Computed values

crystal	space group	case	functional	calculated band gap E_g [eV]	experiment
magnesium cadmium fluoride (Mg₃CdF₈)	Cmmm	-	HSE06@PBE	7.01	-
YNi4InAl2	R-3m	-	DFT-r2SCAN	0.00	-
V₃Fe₂ intermetallic	C2/m	-	DFT-r2SCAN	0.00	-
PbSiP2	I-42d	on the lattice of CdSiP2	DFT-HSE06	0.00	-
zirconium sulfide (ZrS₂)	P6₃mc	+1% biaxial strain in the (0001) plane	DSH	2.14	unstrained ZrS2 (C6, P-3m1): band gap 1.68 eV (indirect)
Bi₃Se₃O₂	I4/mmm	-	HSE06+D3(BJ)	0.89	-
MgNi₂Ga intermetallic	Pm3̄m	-	DFT-HSE06	0.00	-
Cu2CaGeTe4	I-4	-	B1WC	0.76	-
CdMg₇S₆Se₂	P3m1	+2% biaxial strain in the (0001) plane	HSEsol	3.26	-
NbCo2Ir	Fm-3m	-	AM05+SOC	0.00	-
hexagonal diamond Si	-	-1.2% biaxial strain in the (11-20) plane	SCC-DFTB (tight binding)	1.41	unstrained Si (4-layer polytype, P63/mmc): band gap 1.2 eV (optical transmission)
Ba₂SBr₂	R3̄m	on the lattice of Pb2SBr2	DFT-HSE06	3.85	-
Fe₂CoMn₃ intermetallic	P2/m	at 4 GPa	DFT-HSE06	0.00	-
ZnGaNO	Pca21	+1.5% uniaxial strain along [100]	WC	1.30	-
magnesium nickel oxide (Mg₂Ni₃O₈)	C2/m	-	BEEF-vdW	0.83	-
yttrium tungsten nitride (YWN₃)	C2/c	at 5 GPa	DFT-HSE06	3.52	-
lanthanum copper tin selenide (La₃CuSnSe₇)	P6₃	-	CAM-B3LYP	4.96	-
Ag₃Cu₂NiIn₂ intermetallic	R3m	-	LAK	0.00	-
C₈H₆P₂O₂Te₄	P1̄	at 1.5 GPa	HSE06+D3(BJ)	0.00	-
SrAg₂AuGa₄ intermetallic	I4/mmm	+1.2% uniaxial strain along [001]	DFT-PBEsol	0.00	-
barium strontium tungsten oxide (Ba₂SrWO₆)	C2/m	+2.25% biaxial strain in the (010) plane, other dimensions held	DFT (LDA)	2.77	-
SnAu2H8	P-1	-	HSE06+D3(BJ)	0.00	-
TiWS3Se	P3m1	on the lattice of NbWS3Se	LAK	0.00	-
lead magnesium tin sulfide (Pb₂MgSnS₄)	Pmm2	-	DFT (LDA)	0.00	-